Computed values

| Crystal | experiment | Theory | Volume [A^3/atom] |
|---|---|---|---|
| orthorhombic NGO | volume = 11.44 Å³/atom (diffraction) | r2SCAN | 11.6 |